Computed values

At the r2SCAN+D3 level, HfAu2 (I4/mmm) shows a magnetic moment per atom of 0.1 μB per atom.
Experiment gives CaB6 (Pm-3m) a bulk modulus of 170 GPa (powder, synchrotron XRD in a diamond anvil cell at room temperature). According to optB86b-vdW, CaB6 (Pm-3m, cubic) has a K0 of 152 GPa.
At the r2SCAN+D4 level, xenotime ErPO4 (remark: the highest of several in any direction) shows a LO(Γ) frequency of 1197 1/cm.
When LiB3O5 (Pna21) is measured, the band gap is 7.78 eV (298 K, direct). According to G₀W₀@r2SCAN, LBO (LiB3O5) (structure relaxed at the r²SCAN level) has a computed minimum direct band gap of 9.96 eV.
In the lab, FeS2 (Pa-3) shows a volume of 13.25 Å³/atom (295 K, diffraction). According to OFR2, iron pyrite (FeS2) has a volume per atom of 13 Å³ per atom.
Measurements on Mg (P63/mmc) find a bulk modulus of 35.6 GPa (isothermal). At the B3LYP level, hexagonal close-packed Mg shows a K0 of 35 GPa.
As measured, Ba3Gd2P4S16 (Pbcn) has a = 19.127, b = 10.28, c = 12.648 Å (293 K, diffraction, on the paper's own axes). At the r2SCAN0 level, Ba3Gd2P4S16 (Pbcn, orthorhombic) shows a lattice parameter a of 19.292 Å, a lattice parameter b of 10.341 Å and a lattice constant c of 12.824 Å.
According to r2SCAN+D3, scheelite SrWO4 (remark: the highest of several in any direction) has a LO(Γ) frequency of 908 1/cm.
As measured, Ba3Zr2S7 (P42/mnm) has a = 7.079, c = 25.437 Å (n=2 Ruddlesden-Popper, with octahedral rotation, single crystal, single-crystal X-ray diffraction). At the PBE+D3 level, Ba3Zr2S7 (P42/mnm, tetragonal) shows a lattice parameter a of 7.074 Å and a lattice constant c of 25.147 Å.
According to r2SCANh, γ-CsPbI3 (Pnma, orthorhombic) has a computed energy gap of 2.5 eV.
In the lab, Ga4SnS7 (Pc) shows a volume of 22.91 Å³/atom (293 K, diffraction). According to r2SCANh, Ga4SnS7 (Pc, monoclinic) has a volume per atom of 23 Å³ per atom.
At the vdW-DF3-opt2 level, Pd3P2S8 (P-3m1) shows a computed minimum direct band gap of 1.56 eV.